DFT results

F3 Fe1 Li1 [Cmc2₁] by PBE+U => ΔEf -2.83 eV per atom
Nb1 O4 Y1 [Imm2] by SevenNet-0 (machine-learned potential) => GH 15.63 GPa, Young's modulus (Voigt–Reuss–Hill average) 44.38 GPa, isotropic Poisson ratio (VRH) 0.420, polycrystalline longitudinal elastic wave velocity vl 6.148 km s⁻¹, polycrystalline transverse sound velocity 2.287 km s⁻¹, Debye temperature from elastic wave velocities 272.7 K
B1 Ga1 N2 [R3m] by PBEsol => wavenumber of the lowest-lying optical phonon at the Brillouin zone centre (negative if imaginary) 260.2 cm^-1, average high-frequency dielectric constant 5.444, directionally averaged long-wavelength refractive index 2.333, signed birefringence (nε − nω) 0.052
NaBi2 [Fd-3m] by PBE => cell volume per atom 35.0 Å³ per atom
B20 CoSi [P213], -1% biaxial strain in the (001) plane by PET-OMat-S (machine-learned potential) => cell volume per atom 10.7 Å³ per atom
CuAu-ordered Ga₀.₅Al₀.₅N, uniaxial [001] strain of -3% by PBEsol => wavenumber of the lowest-lying optical phonon at the Brillouin zone centre (negative if imaginary) 258.5 cm^-1, average high-frequency dielectric constant 5.200 [experimental value: Ga0.5Al0.5N (alloy, P63mc): electronic permittivity 4.4 (film, in the basal plane, infrared ellipsometry)]
N5 Ta4 V1 [P6̄m2] by PET-OMat-S (machine-learned potential) => wavenumber of the lowest-lying optical phonon at the Brillouin zone centre (negative if imaginary) 74.41 cm^-1
ordered Hf₀.₅Zr₀.₂₅Ti₀.₂₅Si [Pm] by r²SCAN => shortest Ti nearest-neighbour distance 2.627 angstrom, longest Ti bond length in the first coordination shell 2.804 angstrom
Hf1 N3 Ti2 [C2/m], (001)-plane biaxial strain: +3% by PBEsol => D(E) averaged from about 0.4 eV below to about 0.4 eV above EF 0.402 states/eV per atom, direction-averaged in-plane stress σip (positive for tension) 15.06 GPa
ordered In₀.₅Ga₁.₅O₃ [R3̄], R3̄-type order, 50% pairs of dissimilar atoms by PBE (remark: doubtful: it includes the strain energy of another functional's geometry) => E − E(R3 ordering) 7.879 meV per atom
L12 Ni₃Fe by r²SCAN+rVV10 => D(E) averaged from about 0.2 eV below to about 0.2 eV above EF 0.585 states/eV per atom, average vF 3.960 10⁵ m/s, spin polarization near EF -58.28 %, maximum spin magnetic moment on a single atom 3.137 μ_B [experimental value: ordered moment 2.97 μB (Cu3Au type (L1_2), for Fe, 298 K, neutron diffraction and magnetization)]
CoPd [P4/mmm], +2% biaxial strain in the (001) plane, other dimensions held by vdW-DF => magnetic moment per atom 1.10 Bohr magnetons per atom [experimental value: unstrained CoPd (phase not stated): saturation moment per atom 1.16 μB]
Ba1 O6 Pb1 Sn2 [Amm2], (001)-plane biaxial strain: +2% by PBE => E_strained − E_unstrained 8.729 meV per atom, direction-averaged in-plane stress σip (positive for tension) 4.882 GPa
S6 Sn2 Ti1 [P3̄m1], (0001)-plane biaxial strain: +1.6% by CHGNet 0.3.0+D3(BJ) (machine-learned potential) => E_strained − E_unstrained 3.440 meV per atom, direction-averaged in-plane stress σip (positive for tension) 1.700 GPa
Ti7 V1 [P6̄m2] by PBEsol => ΔEf 0.06 eV per atom
ordered GaAs₀.₅Sb₀.₅ [P4̄m2], P = 2 GPa by HSE06 => theoretical lowest direct bandgap 0.842 eV [experimental value: GaAs0.5Sb0.5 (alloy, F-43m) at ambient pressure: band gap 0.81 eV]
ordered Si₀.₅Sn₀.₅ [P3̄m1] by PET-OMAD-S (machine-learned potential) (remark: without LO-TO splitting) => top zone-centre optical mode 408 cm^-1
hcp Ag [P63/mmc], -2.4% biaxial strain in the (0001) plane by PET-OMAD-S (machine-learned potential) (remark: without LO-TO splitting) => top zone-centre optical mode 173 cm^-1
TlInNP [R3m], at 1.5 GPa by PBEsol => cell volume per atom 20.5 Å³ per atom
Li2 Mg1 O8 P2 Pb1 [P3̄] by SevenNet-0 (machine-learned potential) => compression modulus 84 GPa
N7 V2 W5 [Amm2], +3% shear deformation between [010] and [001] by PET-MAD-S 1.6 (machine-learned potential) => E_strained − E_unstrained 4.158 meV per atom, shear stress 4.713 GPa
Ba2 Nb1 O6 Ru1 [P4/mmm] by PBE => cell volume per atom 13.6 Å³ per atom
NaLaZr2O6 [Imm2] by MACE-MPA-0 (machine-learned potential) => cell volume per atom 13.9 Å³ per atom
rock-salt CdS by SevenNet-0 (machine-learned potential) (remark: doubtful: it includes the strain energy of another functional's geometry) => energy difference ΔE with respect to the wurtzite phase 128.5 meV per atom
Ga6Al2P7As [P3m1], +2.25% biaxial strain in the (0001) plane by PBEsol => cell volume per atom 21.2 Å³ per atom
ordered Ga₀.₇₅Al₀.₂₅N [C2/m], keeping the Sc₃AlN₄ lattice by LDA (remark: doubtful: the gap is so narrow that the bands may be inverted) => average electron effective mass 0.23 mₑ
ordered Ba₀.₅Sr₀.₅F₂ [P4/mmm] by PET-MAD-S 1.6 (machine-learned potential) => GH 32.23 GPa, Young's modulus (Voigt–Reuss–Hill average) 83.10 GPa, elastic stiffness constant C11 106.3 GPa, elastic stiffness constant C12 42.07 GPa, elastic stiffness constant C13 45.28 GPa, elastic stiffness constant C33 114.1 GPa
ordered Hf₀.₅Zr₀.₅O₂ [Pmmn], (001)-plane biaxial strain: -2% by vdW-DF-cx (remark: doubtful) => directional harmonic mean hole mass ⟨1/mh*⟩⁻¹ 1.129 mₑ
H4 Li4 Sn1 [I4/m], keeping the Li₄VH₄ lattice by PBEsol => mean distance between the tin site and the 4 closest atoms 2.270 angstrom
rhombohedral Bi [R-3m] by PBE (remark: doubtful) => cell length c 12.08 angstrom [experimental value: a = 4.54, c = 11.84 Å (A7, hexagonal axes)]
Ag1 Br4 Ga1, atomically thin sheet by PBE (remark: doubtful) => directional harmonic mean hole mass ⟨1/mh*⟩⁻¹ 1.178 mₑ
Ni3 Sb2 Sn2 [Cm] by PBEsol => cell volume per atom 17.8 Å³ per atom